DFT results

With DFT-r2SCAN, we obtain for BeGa2Te4 [I-4] (+1% biaxial strain in the (001) plane) a volume of 29.2 Å³/atom.
With DFT-PBEsol, we obtain for Nb3W2 [C2/m] a density of states within about 0.2 eV of the Fermi level of 0.738 states/eV per atom, a shear modulus (Hill average) of 62.94 GPa, a Young's modulus (Hill average) of 173.3 GPa, a Poisson's ratio (Hill average) of 0.377, a longitudinal speed of sound in a polycrystal of 4.960 km/s and a transverse speed of sound in a polycrystal of 2.208 km/s.
Calculations on InB2N3 [P6_3/m] with DFT-HSE06 yield a mean electron mass of 0.31 m_e.
Calculations on CuBrI [Cmc2_1] (at a pressure of 4 GPa) with rev-vdW-DF2 yield a density of states within about 0.2 eV of the Fermi level of 1.346 states/eV per atom.
Experimentally, RuS2 (Pa-3) has a smallest direct gap of 1.85 eV. Calculations on laurite (RuS2) with DFT-HSE06 yield a calculated smallest direct gap of 2.206 eV.
Calculations on NaLaAg2Cl6 [R3] (at a pressure of 6 GPa) with evGW0@PBEsol yield a calculated band gap of 4.89 eV.
Calculations on Ru3Ag2Cu2 [I4mm] with DFT (LDA) yield a density of states within about 0.2 eV of the Fermi level of 0.991 states/eV per atom.
With DFT-r2SCAN, we obtain for Mn3Co4Al [Cmmm] a density of states within about 0.2 eV of the Fermi level of 0.571 states/eV per atom, a spin polarisation near the Fermi level of 74.72 % and a largest spin moment on one atom of 2.965 μB.
With DFT-r2SCAN, we obtain for Pt4CuZn3 [I4/mmm] a volume of 14.0 Å³/atom.
Calculations on ordered ScBiTe0.5Se0.5 [P4mm] with DFT-r2SCAN yield an energy of formation of -0.91 eV/atom.
With DFT (LDA), we obtain for C18H8S4 [P2_1/c] (remark: doubtful: it includes the strain energy of another functional's geometry) an energy of formation of 0.07 eV/atom.
Experimentally, HfCo2Sn (Fm-3m) has a volume of 15.03 Å³/atom (diffraction). With PET-OMat-S (machine-learned potential), we obtain for HfCo2Sn [Pm-3m] a volume of 15.6 Å³/atom.